Crystal, Space group, System, Theory, Remark, Result, measured
Rb2AgF5, P4/mmm, -1% uniaxial strain along [100], DFT-r2SCAN, -, calculated band gap 0.00 eV, -
β-tridymite SiO2, P6_3/mmc, +1.2% [1-100]/[0001] shear strain, DSH, -, calculated smallest direct gap 10.56 eV, "unstrained SiO2 (P42/mnm): optical gap = 8.75 eV (single crystal, 290 K, optical absorption threshold)"
KBi2NbO6, R3, -, DFT-r2SCAN, doubtful, hole mass (harmonic mean over directions) 2.327 m_e, -
C2N2Te3, Pnma, -, DFT-r2SCAN, doubtful: it includes the strain energy of another functional's geometry, energy of formation 0.49 eV/atom, -
C2H7NS, Cc, -, GW (G₀W₀@HSE06), -, calculated band gap 6.47 eV, -
InVO4-V, -, -, DFT-PBEsol, -, hole mass (harmonic mean over directions) 1.130 m_e, -
MgTi3Co4, R-3m, -, DFT-r2SCAN, doubtful, lattice constant a 4.211 Å; lattice constant c 20.66 Å; density 6.338 g/cm³; mean distance to the nearest neighbour 2.531 Å, -
LiBa4Bi3O12, Im-3m, at the lattice parameters of LiBa4Ta3O12, DFT-PBEsol, -, calculated smallest direct gap 0.956 eV, -